Experiment gives ZnS (F-43m) a volume of 19.09 Å³/atom (diffraction). Within DFT-PBEsol, zinc-blende ZnS is found to have a volume of 19.2 Å³/atom.
Measurements on unstrained BP (F-43m) find a volume of 11.77 Å³/atom (diffraction). wurtzite boron phosphide in P63mc (+2% biaxial strain parallel to (0001)) was studied in DFT-PBEsol, where its volume equals 12.0 Å³/atom.
TiWCN in P4/mmm was studied in MACE-MPA-0 (machine-learned potential), where its volume equals 9.9 Å³/atom.
Experiment gives unstrained Re (P63/mmc) a volume of 14.71 Å³/atom (diffraction). hcp rhenium in P63/mmc (+2.4% biaxial strain parallel to (0001)) was studied in EAM (force field), where its volume equals 15.2 Å³/atom.